Formula	Symmetry	Case	Method	Remark	Result	measured
Tb5YN4	P-3m1	-	r²SCAN	-	bulk modulus 100 GPa	-
BaZnClF₃	Cmc2₁	(110) surface	r²SCAN	-	surface energy 0.31 J/m2	-
AcCoC2	P41	-	r²SCAN+rVV10	-	volume 14.4 Å³/atom	-
Sr₅Ti₈Sn₃O₂₄	Pmm2	-	r²SCAN	-	density 4.98 g/cm³; energy above competing phases 38 meV/atom; cohesive energy 6.19 eV/atom	-
CaAl₂N₂	P6₃/mmc	-	r²SCAN	-	volume 12.8 Å³/atom	-
Ba₂PtTe	Fm3̄m	temperature: 600, bands: hse06, carriers: electrons, doping: 19	AMSET without the carriers' screening of phonons (r²SCAN's bands fitted to HSE06's, with spin-orbit coupling)	-	mobility of electrons at 600 K by AMSET 43 cm²/(V s); mobility of electrons at 600 K by AMSET along the second-best axis 43 cm²/(V s); share of polar phonons in the pure crystal's scattering of electrons at 600 K 97 %; rate at which polar phonons scatter electrons in the pure crystal at 600 K 197.2 per ps; mobility with 10¹⁹ electrons per cm³ at 600 K by AMSET 42 cm²/(V s); conductivity with 10¹⁹ electrons per cm³ at 600 K by AMSET 68 S/cm	-
TlBiTe₂ (thallium bismuth telluride)	R3̄m	-	rev-vdW-DF2	-	density 7.89 g/cm³; energy above competing phases -35 meV/atom	density 8.06 g/cm³ (rhombohedral, experimental density)
TiW	C2/m	-	r²SCAN	-	bulk modulus 182 GPa	-
Ge₄SbAs₇	Pmc2₁	-	r²SCAN+rVV10 with the gap of HSE06, with independent particles	-	film's extinction coefficient k at 365 nm 2.40; film's refractive index n at 365 nm 4.14	-
WMoO6	R-3	-	r²SCAN+U	-	net moment 0.00 μB/atom	-
ScSbO3	R-3	-	vdW-DF-cx	-	energy of formation -2.40 eV/atom	-
Ca₁₁Bi₂O₁₁	I4/mmm	-	rev-vdW-DF2	-	volume 15.5 Å³/atom	-
Cd₄Sb₃As	P2₁	temperature: 600, bands: hse06, carriers: electrons, doping: 19	phonons at Γ and the response to a field (r²SCAN+rVV10)	-	static permittivity, as AMSET was given it 29.7; polar phonon's effective energy 10 meV	-
In₅Ge₅Si₅AsP₄	Pmn2₁	-	r²SCAN	-	electronic permittivity by r2SCAN 12.08	-
GaIrSe₃	R3m	-	r²SCAN+D4	-	shear modulus 27 GPa; Young's modulus 68 GPa	-
Sr₂₁La₆O₂₆	Fm3̄m	(100) surface	r²SCAN	-	work function 2.69 eV	-
wurtzite-stannite copper cadmium germanium sulfide	Pmn2₁	-	Boltzmann equation in r²SCAN	-	share of the lattice thermal conductivity that is tunnelling between modes at 300 K by the Boltzmann equation in r2SCAN 2.76 %; ratio of the best direction's lattice thermal conductivity to the worst's at 300 K by the Boltzmann equation in r2SCAN 1.29; lattice thermal conductivity in its worst direction at 300 K by the Boltzmann equation in r2SCAN 3.77 W/(m K); mean width of the phonons, as a share of their frequency, at 300 K by the Boltzmann equation in r2SCAN 2.72 %; mean lattice thermal conductivity in r2SCAN at 300 K 4.5 W/(m K)	-
BeSi₃As₂	I4̄m2	-	r²SCAN	-	electronic permittivity by r2SCAN 10.93	-
CoAg₃	P4/nmm	-	r²SCAN	-	volume 15.7 Å³/atom	-
NaInCl2	Cm	-	r²SCAN+rVV10	-	net moment 0.00 μB/atom	-
La3S4	I-43d	-	isotropic Eliashberg theory in PBEsol	-	superconducting temperature by isotropic Eliashberg theory 13.4 K	superconducting temperature 8.25 K (by two different methods)
Mg₃GaAlTe₄	I4̄m2	-	r²SCAN+rVV10	-	shear modulus 16 GPa; Young's modulus 42 GPa	-
BiGaO₃	Cmc2₁	-	r²SCAN	-	density 8.34 g/cm³; cohesive energy 4.40 eV/atom	-
Na₃Li(N₃)₄	P422	-	r²SCAN	-	density 2.11 g/cm³; energy above competing phases 60 meV/atom; cohesive energy 3.98 eV/atom	-
orthorhombic zinc germanium nitride	Pna2₁	temperature: 300	Boltzmann equation in PET-MAD, on a structure that the potential relaxed and DFT didn't	-	share of the lattice thermal conductivity that is tunnelling between modes at 300 K by the Boltzmann equation in a learned potential 0.37 %; share of the heat-carrying phonons' scattering that is by four-phonon collisions at 300 K by the Boltzmann equation in a learned potential 3.5 %; free path beyond which half of the heat is carried at 300 K by the Boltzmann equation in a learned potential 454.0 nm; lattice thermal conductivity along a at 300 K by the Boltzmann equation in a learned potential 67.71 W/(m K); lattice thermal conductivity along b at 300 K by the Boltzmann equation in a learned potential 63.97 W/(m K); lattice thermal conductivity along c at 300 K by the Boltzmann equation in a learned potential 70.78 W/(m K)	-
BaHfInP₃	Cmcm	-	r²SCAN	-	volume 24.7 Å³/atom	-
hcp titanium	-	-	r²SCAN	-	density 4.59 g/cm³; energy above competing phases 22 meV/atom; cohesive energy 4.67 eV/atom; states at Fermi level 0.81 per eV per atom	density 4.5 g/cm³ (wire), cohesive energy 112 kcal/mol (298 K)
SrNi₂Sb₄	I4/mmm	-	r²SCAN	-	density 6.09 g/cm³; energy above competing phases 238 meV/atom; cohesive energy 3.30 eV/atom; states at Fermi level 0.48 per eV per atom	-
Ni₂Be₂Si	P3m1	(112̄1) surface, spin-unpolarized	r²SCAN	-	surface energy 2.21 J/m2	-
Mo₂Al₂GeSi	P4mm	-	r²SCAN	-	density 6.55 g/cm³; energy above competing phases 102 meV/atom; cohesive energy 4.74 eV/atom; states at Fermi level 0.65 per eV per atom	-
Cu(IO3)2	P21	-	r²SCAN+U	-	density 5.19 g/cm³; energy above competing phases -60 meV/atom	density 5.275 g/cm³ (α, monoclinic)
LaPrTe₂	R3̄m	-	r²SCAN+rVV10, for the best-conducting or the mean polarisation	above a zero of ε1 at 2.19 eV that is too damped to count	energy of the lowest plasmon for the best-conducting or the mean polarisation 10.25 eV	-